ordered Cd₀.₅Zn₀.₅Te [P3m1], uniaxial strain ∥ [11-20]: -2% | GGA-PBE | volume per atom: 32.5 Å3/atom
AgLiCl₂ [R-3m] | GGA-PBEsol | volume per atom: 18.5 Å3/atom
ordered Sn₀.₂₅Si₀.₇₅ [P3m1], at 1.5 GPa | GGA-PBEsol | volume per atom: 22.6 Å3/atom
WSe3 [P-421m], -1.6% biaxial strain in the (001) plane | PBE+D3(BJ) | volume per atom: 32.7 Å3/atom
Ru3NiRh2Al6 [Cmmm] | GGA-PBEsol | volume per atom: 13.0 Å3/atom
STO (SrTiO₃) [P4mm], at 10 GPa | PBE+SOC | volume per atom: 11.6 Å3/atom [experiment: SrTiO3 (Pm-3m) at ambient pressure: volume = 11.91 Å³/atom (diffraction)]
BaPbTi₂O₆ [Amm2] | GGA-PBEsol | volume per atom: 12.5 Å3/atom
Rb₂LiFe₃F₁₂ [C2/m] | PBE+U | volume per atom: 15.8 Å3/atom